DFT-r2SCAN run on cubic lanthanum trihydride finished: unit cell dimension a = 5.572 Å, D_calc = 5.448 g/cc, mean NN distance = 2.413 Å; vs experiment: a = 5.6 Å (BiF3 type (D03)), density 5350 kg/m³
DFT-PBEsol run on CsCl-type LiAg (Pm-3m) finished: unit cell dimension a = 3.105 Å, D_calc = 6.366 g/cc, mean NN distance = 2.689 Å, minimum first-shell distance around Li = 2.689 Å, distance from lithium to the furthest atom in its first coordination sphere = 2.689 Å; vs experiment: a = 3.168 Å (CsCl type), density 5.99 g/cm³ (CsCl type)
DFT-r2SCAN run on cooperite (platinum(II) sulfide), -1.5% [001] uniaxial strain finished: unit cell dimension a = 3.521 Å, lattice constant c = 6.020 Å, D_calc = 10.11 g/cc, mean NN distance = 2.316 Å, minimum first-shell distance around S = 2.316 Å, distance from sulfur to the furthest atom in its first coordination sphere = 2.316 Å; vs experiment: unstrained PtS (P42/mmc): density 10.04 g/cm³ (298 K); unstrained PtS (cooperite, P42/mmc): a = 3.47, c = 6.1 Å
DFT-PBEsol run on half-Heusler HfPtGe finished: unit cell dimension a = 6.113 Å, D_calc = 12.98 g/cc, mean NN distance = 2.647 Å, minimum first-shell distance around Hf = 2.647 Å, distance from hafnium to the furthest atom in its first coordination sphere = 2.647 Å
DFT-PBEsol run on cristobalite-like boron phosphate, at 4 GPa finished: unit cell dimension a = 4.238 Å, lattice constant c = 6.651 Å, D_calc = 2.941 g/cc, mean NN distance = 1.474 Å, minimum first-shell distance around O = 1.461 Å, distance from oxygen to the furthest atom in its first coordination sphere = 1.538 Å; vs experiment: BPO4 (H0_7, I-4) at ambient pressure: a = 4.341, c = 6.653 Å; BPO4 (high-cristobalite type, I-4) at ambient pressure: density 2.76 g/cm³ (flotation)
DFT-PBEsol run on gallium (Cmce) (remark: doubtful: the k-mesh, or the interpolation on it, may be too coarse) finished: unit cell dimension a = 4.527 Å, b = 7.579 Å, lattice constant c = 4.451 Å; vs experiment: a = 4.52 Å (A11, 293 K, on the paper's own axes)
DFT-PBEsol run on Pt (Fm-3m), at 5 GPa finished: unit cell dimension a = 3.896 Å, D_calc = 21.91 g/cc, mean NN distance = 2.755 Å, minimum first-shell distance around Pt = 2.755 Å, distance from platinum to the furthest atom in its first coordination sphere = 2.755 Å, dilatation ΔV/V = -1.646 %; vs experiment: Pt (cubic, Fm-3m) at ambient pressure: density 21450 kg/m³, or 21.45 g/cm³ (293 K); Pt (face-centered cubic, Fm-3m) at ambient pressure: a = 3.923 Å
DFT-PBEsol run on α-ThSi2-type lanthanum disilicide finished: unit cell dimension a = 4.278 Å, lattice constant c = 13.79 Å, D_calc = 5.135 g/cc, mean NN distance = 2.604 Å; vs experiment: a = 4.28, c = 13.75 Å (C_c (ThSi2 type)), density 5.14 g/cm³ (tetragonal, theoretical density)
DFT-PBEsol run on C54 titanium disilicide (Fddd), +0.75% [010] uniaxial strain finished: unit cell dimension a = 4.755 Å, b = 8.239 Å, lattice constant c = 8.502 Å, D_calc = 4.149 g/cc, mean NN distance = 2.524 Å, minimum first-shell distance around Si = 2.517 Å; vs experiment: TiSi2 (Fddd): a = 4.8, b = 8.27, c = 8.55 Å (quoted from Rosenkranz and Frommeyer, on the paper's own axes); unstrained TiSi2 (Fddd): density 4.1 g/cm³
DFT-PBEsol run on titanium diantimonide (I4/mcm), ε_biax = +1% in the (001) plane finished: unit cell dimension a = 6.701 Å, lattice constant c = 5.667 Å, D_calc = 7.605 g/cc, mean NN distance = 2.876 Å, minimum first-shell distance around Sb = 2.897 Å, distance from antimony to the furthest atom in its first coordination sphere = 2.910 Å; vs experiment: unstrained TiSb2 (C16, I4/mcm): a = 6.654, c = 5.806 Å
DFT-PBEsol run on magnesium germanium nitride (I-42d) finished: unit cell dimension a = 4.695 Å, lattice constant c = 8.533 Å, D_calc = 4.412 g/cc, mean NN distance = 1.925 Å; vs experiment: MgGeN2 (Pna21): density 4.41 g/cm³ (X-ray density, X-ray powder diffraction)
DFT-PBEsol run on cubic Laves phase SrIr2 finished: unit cell dimension a = 7.640 Å, D_calc = 14.06 g/cc, mean NN distance = 2.856 Å, minimum first-shell distance around Ir = 2.701 Å, distance from iridium to the furthest atom in its first coordination sphere = 2.701 Å; vs experiment: a = 7.7 Å (C15)
DFT-PBEsol run on half-Heusler lithium zinc nitride, ε_biax = -1.5% in the (111) plane finished: unit cell dimension a = 4.828 Å, D_calc = 5.098 g/cc, mean NN distance = 2.078 Å, minimum first-shell distance around Zn = 2.081 Å, distance from zinc to the furthest atom in its first coordination sphere = 2.119 Å, strain perpendicular to the (111) plane = 1.033 %; vs experiment: unstrained LiZnN (antifluorite type, F-43m): density 4.61 g/cm³; unstrained LiZnN (C1_b, F-43m): a = 4.877 Å (ordered)
DFT-r2SCAN run on CaZn2Sb2 (P-3m1), at 3 GPa finished: unit cell dimension a = 4.373 Å, lattice constant c = 7.308 Å, D_calc = 5.684 g/cc, mean NN distance = 2.755 Å, minimum first-shell distance around Ca = 3.141 Å, distance from calcium to the furthest atom in its first coordination sphere = 3.141 Å; vs experiment: CaZn2Sb2 (trigonal CaAl2Si2 type, P-3m1) at ambient pressure: a = 4.434, c = 7.449 Å (173 K, single crystal x-ray diffraction)
DFT-PBEsol run on tetragonal germanium dioxide finished: unit cell dimension a = 4.430 Å, lattice constant c = 2.886 Å, D_calc = 6.135 g/cc, mean NN distance = 1.885 Å, minimum first-shell distance around O = 1.885 Å, distance from oxygen to the furthest atom in its first coordination sphere = 1.919 Å; vs experiment: a = 4.396 Å (298 K, X-ray powder diffraction), density 6.239 g/cm³ (tetragonal, 298 K)
DFT-PBEsol run on Zn4S3Se (P-43m) finished: unit cell dimension a = 5.429 Å, D_calc = 4.533 g/cc, mean NN distance = 2.341 Å